DFT results

| Crystal | Space group | Case | expt. | Functional | Remark | Result |
|---|---|---|---|---|---|---|
| COS | #160 | - | - | HSE06+D3(BJ) | - | calculated minimum direct band gap 6.249 eV; G_VRH 3.25 GPa; Hill-averaged Young's modulus 8.23 GPa; elastic stiffness coefficient c11 9.09 GPa; elastic stiffness coefficient c12 3.94 GPa; elastic stiffness coefficient c13 0.81 GPa |
| Pt2NiAl3 | #115 | at 4 GPa | - | WC | - | volume per atom 16.2 A^3/atom |
| Mg3Pd4Sn2 | P-3m1 | - | - | r²SCAN-L | - | E_f -0.56 eV per atom |
| NiGe4 | P3121 | - | - | SevenNet-l3i5 (machine-learned potential) | without LO-TO splitting | highest Γ-point phonon frequency 200 cm⁻¹ |
| CrMn3Ni2 | #38 | at 8 GPa | - | PET-OMAD-S (machine-learned potential) | - | volume per atom 10.1 A^3/atom |
| Ir5Ag | P4/mmm | - | - | r2SCAN | - | volume per atom 14.8 A^3/atom |
| BaSrNi6 | #166 | at 2 GPa | - | r2SCAN | - | calculated Eg 0.00 eV |
| CuAlS2 | #160 | - | CuAlS2 (I-42d): volume = 18.57 Å³/atom (diffraction) | LAK | - | volume per atom 19.2 A^3/atom |
| MgMnCoPt | P-43m | - | - | r2SCAN | - | calculated Eg 0.00 eV |
| trippkeite CuAs2O4 | - | +1.5% biaxial strain in the (110) plane, other dimensions held | - | r²SCAN+D3(BJ) | doubtful | CBM effective mass 3.96 m0 |
| FeCu3Ni3 | #107 | - | - | LDA | - | volume per atom 10.4 A^3/atom |
| NiAs-type NbS | - | started as NiAs type | - | LDA | - | DOS within ~0.2 eV of EF 0.647 states/eV per atom; average Fermi velocity 5.278 10⁵ m/s; G_VRH 113.4 GPa; Hill-averaged Young's modulus 288.1 GPa; elastic stiffness coefficient c11 289.1 GPa; elastic stiffness coefficient c12 149.2 GPa |
| RbK4CuSb2 | R-3m | - | - | PBEsol | - | volume per atom 35.3 A^3/atom |
| Ti4VGe3 | I4/mcm | +1.2% uniaxial strain along [110] | - | r2SCAN | - | DOS within ~0.4 eV of EF 0.787 states/eV per atom; strain energy 1.844 meV/atom; applied uniaxial stress (σ > 0 for tension) 3.363 GPa |
| TaMnIr2 | #47 | at 8 GPa | - | r2SCAN | not the ground state | DOS within ~0.4 eV of EF 0.592 states/eV per atom; spin polarisation in the vicinity of the Fermi level -6.06 %; largest local magnetic moment (spin contribution) 2.959 μB |
| Pd2Ga | #12 | - | - | r2SCAN | - | Debye characteristic temperature from elastic data 274.8 K |
| BiAuF6 | Fm-3m | - | - | PBEsol | - | E_f -1.57 eV per atom |
| LaYMn4Si4 | #65 | - | - | r2SCAN | - | net magnetization 0.90 μB/atom |
| SrCd2Sn2 | #11 | - | - | HSE06 | - | E_f -0.36 eV per atom |
| Au3AgIn3Bi2 | #20 | - | - | OFR2 | doubtful: it includes the strain energy of another functional's geometry | E_f -0.10 eV per atom |
| ScPd6Sn2 | #189 | - | - | r2SCAN | - | DOS within ~0.2 eV of EF 0.270 states/eV per atom; G_VRH 42.23 GPa; Hill-averaged Young's modulus 115.0 GPa; elastic stiffness coefficient c11 224.0 GPa; elastic stiffness coefficient c12 126.3 GPa; elastic stiffness coefficient c13 110.4 GPa |
| BaPd2Te4 | P21/m | - | - | N12-SX | - | calculated Eg 0.86 eV |
| Mg2ZrAu | I4/mmm | - | - | PET-OMat-S (machine-learned potential) | without LO-TO splitting | highest Γ-point phonon frequency 265 cm⁻¹ |
| Zr4Cu4Si3Ge | Pm | - | - | r²SCAN+rVV10 | - | volume per atom 15.5 A^3/atom |
| Li2NbVSe4 | #187 | - | - | PBEsol | - | volume per atom 17.0 A^3/atom |
| Mg2Ge3ZnO6 | #6 | on the lattice of Mg2Sn3ZnO6 | - | LDA | - | calculated minimum direct band gap 1.160 eV |
| Cs2LiCrH6 | P-3m1 | - | - | mTASK | - | net magnetization 0.30 μB/atom |
| InAu2Sb3 | #44 | - | - | r2SCAN | - | calculated density 8.622 g/cm^3; average nearest-neighbor distance 2.710 angstrom; lattice parameter a 4.313 angstrom; unit-cell parameter b 9.865 angstrom; c-axis lattice parameter 7.913 angstrom; average nearest-neighbor distance at the 4-coordinate Au site 2.724 angstrom |
| FeSn4 | #124 | - | - | WC | - | E_f 0.05 eV per atom |
| GaAl4Sb5 | #119 | - | - | r2SCAN | - | mh* (harmonic average over directions) 0.173 m0; G_VRH 32.97 GPa; Hill-averaged Young's modulus 82.58 GPa; elastic stiffness coefficient c11 105.4 GPa; elastic stiffness coefficient c12 21.26 GPa |
| IrAuS4 | #10 | +1.5% biaxial strain in the (001) plane | - | PBEsol | - | CBM effective mass 0.41 m0 |
| AgCu2O4 | #74 | - | - | r2SCAN | - | DOS within ~0.4 eV of EF 0.433 states/eV per atom |